DFT results

Compound, Symmetry, Case, Method, Remark, Result, lab value
Hf4Zr3Ti3CuRh, R3m, -, SOGGA, -, V/N 18.8 A^3/atom, -
Ga8As5SeSb2, P1, close pair, GGA-PBEsol, doubtful: the reference from which the result counts may be unsound, defect–defect interaction energy (negative if attractive) 0.207 eV, -
Co2NiAg, I4/mmm, "(100) surface, 7.1 Å film", PET-OMat-S (machine-learned potential), -, surface energy 1.60 J m⁻², -
Ag3Cu7, "P4mm, No. 99", -, r2SCAN+SOC, doubtful: it includes the strain energy of another functional's geometry, E_form 0.07 eV atom⁻¹, -
(110)-oriented Ru4AuAl5 surface, "P4/mmm, No. 123", 6.4 Å thick layer, LDA, -, calculated energy band gap 0.00 eV, -
Zr2Co2Al, "Immm, No. 71", "neutral B_i, 30-atom cell, chemical potentials of the pure elements", r²SCAN, -, defect formation enthalpy ΔHf -0.19 eV, -
In3SbS6, P21/m, -, optB88-vdW, -, calculated largest Eg near the Fermi energy 1.503 eV; calculated E_gap (HOMO-LUMO) 1.503 eV, -
LuScS2Br2, "Pmm2, No. 25", "two-dimensional (2D) nanosheet, thickness 1 layer", optB88-vdW, doubtful, electron affinity 4.48 eV, -
(110)-oriented MgNi2Al surface, "Fm-3m, No. 225", 8.3 Å thick layer, LDA, doubtful: it includes the strain energy of another functional's geometry, surface energy 1.85 J m⁻², -
Ti8Fe3CoIn4, P1, -, vdW-DF-C09, -, mean density of states in a window of roughly ±0.4 eV centred on EF 0.859 states/eV per atom, -
MgBeSi2AsP3, "P1, No. 1", -, optB86b-vdW, -, electron effective mass 0.40 m_0, -
Ta2MoOs, "Fm-3m, No. 225", -, LDA, -, mean density of states in a window of roughly ±0.4 eV centred on EF 0.337 states/eV per atom, -
chalcopyrite CuAlSe2, "I-42d, No. 122", -, DD-r2SCANH, -, calculated largest Eg near the Fermi energy 2.360 eV; calculated E_gap (HOMO-LUMO) 2.360 eV, "band gap 2.7 eV (chalcopyrite, 298 K)"
W2Si, "I4/mcm, No. 140", "neutral C_i, simulation box of 24 atoms", HSE, -, mean density of states in a window of roughly ±0.4 eV centred on EF 0.419 states/eV per atom, -
Co3PdNi2, P4/mmm, -, GGA-PBEsol, -, compression modulus 227 GPa, -
Ca2Nb2O7, C2/m, "(110) surface, 10.9 Å film", r2SCAN+rVV10, -, IP 6.94 eV, -
HfRhPtZn, "I-4m2, No. 119", "neutral v_Zn, 32-atom cell, chemical potentials of the pure elements", HSE, doubtful: it includes the strain energy of another functional's geometry, defect formation enthalpy ΔHf 2.03 eV, -
NaPoSe2, "I41/amd, No. 141", -, r²SCAN, -, lattice parameter a 6.034 Å; c-axis length 11.90 Å; ρ 5.974 g cm⁻³; average nearest-neighbor distance ⟨dNN⟩ 2.902 Å; minimum nearest-neighbour distance 2.863 Å, -
ScPtGa, Pnma, -, r²SCAN, -, b-axis lattice constant 4.325 Å; c-axis length 7.510 Å, "a = 6.308, b = 4.334, c = 7.514 Å (Guinier powder XRD, on the paper's own axes)"
CoPdO3, R-3, "neutral Pd vacancy, 40-atom cell", HSE, -, mean density of states in a window of roughly ±0.4 eV centred on EF 0.393 states/eV per atom, -
Heusler ScPd2Ga, -, "Pb_Ga, 12.5% Pb substitution", HISS, -, mean density of states in a window of roughly ±0.4 eV centred on EF 0.355 states/eV per atom, -
(010)-oriented Pt7Cu4 surface, "P-1, No. 2", 13.8 Å thick layer, vdW-DF-cx, doubtful: it includes the strain energy of another functional's geometry, surface energy 2.50 J m⁻², -
Y2AlIr3, "R-3m, No. 166", -, GGA-PBEsol, -, mean density of states in a window of roughly ±0.4 eV centred on EF 0.598 states/eV per atom, -
(100)-oriented BaAuSn3 surface, "I4mm, No. 107", 10.0 Å thick layer, r2SCAN+SOC, doubtful, mean density of states in a window of roughly ±0.2 eV centred on EF 0.287 states/eV per atom, -
IrPdNi4Ge4Si2, "I4mm, No. 107", -, GGA-PBEsol, -, mean density of states in a window of roughly ±0.4 eV centred on EF 0.482 states/eV per atom; G_VRH 53.18 GPa; E_VRH 143.7 GPa; highest Gamma-point phonon wavenumber of the calculated cell 382.0 1/cm; energy relative to the composition-weighted average of PdNi2Ge2Si and IrNi2Ge2Si in their P4mm forms -3.826 meV atom⁻¹; Poisson's ratio (Hill) 0.351, -
In2GaAlSb4, "Pm, No. 6", "neutral v_Sb (site 5 of 8), 32-atom cell, chemical potentials of the pure elements", BEEF-vdW, doubtful: it includes the strain energy of another functional's geometry, defect formation enthalpy ΔHf 1.25 eV, -
Ta2MoPt5, "Cmmm, No. 65", -, r2SCAN+rVV10+SOC, doubtful: it includes the strain energy of another functional's geometry, energy relative to the composition-weighted average of Mo3Pt5 and Ta3Pt5 in their Cmmm forms -117.4 meV atom⁻¹, -
Au8In3, C2/m, "Cd substituting for In (next to 11 Au and 1 In), 1 in 9", GGA-PBEsol, -, mean density of states in a window of roughly ±0.4 eV centred on EF 0.277 states/eV per atom, -
Cd3S2Te, "Cm, No. 8", "In_Cd (next to 3 S and 1 Te), substitution level 1/15", r²SCAN, -, lattice parameter a 7.478 Å; b-axis lattice constant 12.97 Å; c-axis length 4.357 Å; mean dopant–neighbour distance over the 4 closest atoms 2.705 Å; atomic volume change ΔΩ/Ω0 1.088 %, -
Ba2CuPoO6, "Fm-3m, No. 225", "neutral Cu_Po, 40-atom cell, chemical potentials of the pure elements", MS-B86bl, doubtful: it includes the strain energy of another functional's geometry, defect formation enthalpy ΔHf 3.14 eV, -
In2Ga2S3Se, R3m, "neutral S-on-In antisite (site 2 of 2), 32-atom cell", HSE06+D3(BJ), "doubtful: a hybrid seldom loses a moment, so this one has probably kept a false state from its start", calculated largest Eg near the Fermi energy 1.464 eV; calculated E_gap (HOMO-LUMO) 0.000 eV; net spin magnetic moment per cell 0.000 Bohr magnetons; maximum spin magnetic moment on a single atom 0.000 Bohr magnetons, -
Zr3Hf2TiGe2P, "Amm2, No. 38", -, mBEEF, -, E_form -0.91 eV atom⁻¹, -